MoN<sub>2</sub>Ti [P-3m1, no. 164]
functional: DFT-PBEsol
mean density of states in a window of roughly ±0.2 eV centred on E<sub>F</sub>: 0.264 states/eV per atom

AuBr<sub>6</sub>Cs<sub>2</sub>In [Fm-3m, no. 225], pressurized to 0.5 GPa
functional: DFT-PBE
volume: 34.2 A^3/atom

ordered SnPtS<sub>3.5</sub>Se<sub>0.5</sub> [P3m1, no. 156]
functional: SCAN
remark: doubtful: it includes the strain energy of another functional's geometry
formation energy per atom: -0.47 eV atom⁻¹

AlTa [P4/mmm, no. 123], +2% strain along the [001] axis, no transverse cell relaxation
functional: DFT-PBE
E<sub>strained</sub> − E<sub>unstrained</sub>: 4.758 meV atom⁻¹
applied uniaxial stress (σ > 0 for tension): 4.556 GPa

Cu2Al2HfSnO8 [Imm2]
functional: DFT (LDA)
remark: doubtful: it includes the strain energy of another functional's geometry
formation energy per atom: -2.43 eV atom⁻¹

Pb<sub>6</sub>S<sub>5</sub>Se [P-3m1, no. 164]
functional: DFT-PBE
a-axis length: 4.269 angstrom
lattice parameter c: 20.92 angstrom
mass per unit volume: 7.453 g/cc
average nearest-neighbor distance ⟨d<sub>NN</sub>⟩: 3.012 angstrom
minimum first-shell distance around S: 3.004 angstrom
longest S bond length in the first coordination shell: 3.008 angstrom

wurtzite zinc oxide [P6<sub>3</sub>mc, no. 186], under uniaxial strain of +2.4% in the [0001] direction
functional: DFT (LDA)
E<sub>strained</sub> − E<sub>unstrained</sub>: 2.942 meV atom⁻¹
applied uniaxial stress (σ > 0 for tension): 3.615 GPa

Al<sub>4</sub>BiSb<sub>3</sub> [Cm, no. 8]
functional: LAK
harmonic mean of the directional hole effective masses: 0.198 m_0

Fe2PtNi [Pmmm]
functional: DFT-PBE
volume: 12.7 A^3/atom

BaAg2SnS4 [I222]
functional: DFT-PBE
electron effective mass: 0.33 m_0

NaCl-type gallium nitride
functional: DFT-PBE
calculated smallest valence-to-conduction band gap at the same k-point: 2.232 eV
measured: GaN (2H, P63mc): band gap = 3.4 eV

HfTiO4 [P21], +1% uniaxial strain along [100], other dimensions held
functional: DFT-PBEsol
remark: doubtful
harmonic mean of the directional hole effective masses: 2.623 m_0

Fe<sub>2</sub>Pt [R32, no. 155], keeping the Ru<sub>2</sub>Pt lattice
functional: DFT-PBEsol
net magnetization: 1.95 μB per atom

aluminum arsenide [Fm-3m, no. 225], keeping the SnAs lattice
functional: PET-OMat-S (machine-learned potential)
bulk modulus K: 15 GPa
measured: unstrained AlAs (F-43m): bulk modulus = 74 GPa (X-ray diffraction in a diamond anvil cell)

Al<sub>2</sub>CoPt [P4/mmm, no. 123]
functional: RPBE
remark: doubtful: it includes the strain energy of another functional's geometry
formation energy per atom: -0.71 eV atom⁻¹

AgLaTe<sub>2</sub> [R-3m, no. 166]
functional: SevenNet-0 (machine-learned potential)
C<sub>11</sub>: 45.33 GPa
C<sub>12</sub>: 34.86 GPa
C<sub>13</sub>: 25.66 GPa
C<sub>33</sub>: 41.90 GPa
C<sub>44</sub>: 4.22 GPa

IrCuAl [Fmmm]
functional: DFT-r2SCAN
mean density of states in a window of roughly ±0.2 eV centred on E<sub>F</sub>: 0.397 states/eV per atom

monoclinic indium monoselenide [C2/m, no. 12]
functional: r2SCAN+D3(BJ)
harmonic mean of the directional hole effective masses: 0.316 m_0
measured: InSe (3-layer polytype, R3m): hole mass = 0.73 m_e (in the basal plane, photoluminescence of acceptor levels)

NbO<sub>6</sub>Zr<sub>2</sub> [Immm, no. 71]
functional: SevenNet-0 (machine-learned potential)
volume: 11.1 A^3/atom

MoNbSe4 [P-6m2], +1.6% biaxial strain in the (0001) plane
functional: GFN1-xTB (tight binding)
volume: 19.3 A^3/atom

Hf3Zr2S3Se7 [P3m1]
functional: r2SCAN+D3(BJ)
volume: 24.5 A^3/atom

ordered Ge<sub>0.25</sub>Si<sub>0.75</sub>O<sub>2</sub> [C2, no. 5]
functional: DFT-PBEsol
formation energy per atom: -2.57 eV atom⁻¹

Cd<sub>2</sub>RhV [Fm-3m, no. 225]
functional: MACE-MPA-0 (machine-learned potential)
bulk modulus K: 99 GPa

bct tin [I4/mmm, no. 139], (110) plane strained biaxially by +2.4%, remaining dimensions unchanged
functional: DFT-r2SCAN
mean density of states in a window of roughly ±0.2 eV centred on E<sub>F</sub>: 0.515 states/eV per atom
mean magnitude of the group velocity on the Fermi surface: 15.58 10⁵ m/s
avg. in-plane stress (+ = tension): 2.290 GPa